{"formula": "Bi₅Sb₃S₁₂", "sg": "Pm", "case": "on the lattice of Bi5Sb3Se12", "xc": "r2SCAN", "mean distance to the nearest neighbour [Å]": 2.574, "mean distance from the S site to its first shell of neighbours [Å]": 2.825}
{"formula": "Sc₃AlO₆", "sg": "R3", "xc": "r2SCAN", "energy of formation [eV per atom]": -3.66}
{"formula": "perovskite BaZrS₃", "sg": "Pnma", "case": "+3% biaxial strain in the (100) plane, other dimensions held", "xc": "r2SCAN", "energy relative to the unstrained cell [meV/atom]": 17.55, "mean in-plane stress, positive in tension [GPa]": 3.534}
{"formula": "RuCo₃Si₈", "sg": "C2/m", "case": "at 4.5 GPa", "xc": "PBEsol", "lattice constant a [Å]": 12.54, "lattice constant b [Å]": 3.757, "lattice constant c [Å]": 6.615, "density [g/cm³]": 5.408, "mean distance to the nearest neighbour [Å]": 2.293}
{"formula": "ScAl₃N₄", "sg": "P3m1", "case": "at 4 GPa", "xc": "TPSS", "hole mass (harmonic mean over directions) [m_e]": 1.342}
{"formula": "MoAl₂", "sg": "Fm3̄m", "xc": "EAM (force field)", "remark": "without LO-TO splitting", "top optical phonon [cm⁻¹]": 178}
{"formula": "V₃SeI₇", "sg": "P6₃mc", "case": "at 2 GPa", "xc": "r2SCAN+D3(BJ)", "calculated band gap [eV]": 0.36}
{"formula": "Ga₂Al₂AsSb₃", "sg": "Pm", "xc": "MACE-MPA-0 (machine-learned potential)", "shear modulus (Hill average) [GPa]": 26.76, "Young's modulus (Hill average) [GPa]": 68.67, "Poisson's ratio (Hill average)": 0.283, "Vickers hardness (empirical estimate) [GPa]": 4.041, "longitudinal speed of sound in a polycrystal [km/s]": 4.348, "transverse speed of sound in a polycrystal [km/s]": 2.392}
{"formula": "SnC", "sg": "P3m1", "xc": "r2SCAN", "volume [Å³ per atom]": 16.1}
{"formula": "In₂YAlN₄", "sg": "Cm", "xc": "LDA", "hole mass (harmonic mean over directions) [m_e]": 1.908}
{"formula": "alpha-PbO2-type GeO₂", "observed": "GeO2 (P42/mnm): volume = 9.23 Å³/atom (diffraction)", "xc": "PBEsol", "volume [Å³ per atom]": 9.6}
{"formula": "Ta₂AsP", "sg": "Imm2", "case": "-1% biaxial strain in the (001) plane", "xc": "vdW-DF-C09", "density of states within about 0.2 eV of the Fermi level [states/eV per atom]": 0.137, "energy relative to the unstrained cell [meV/atom]": 3.804, "mean in-plane stress, positive in tension [GPa]": -3.736}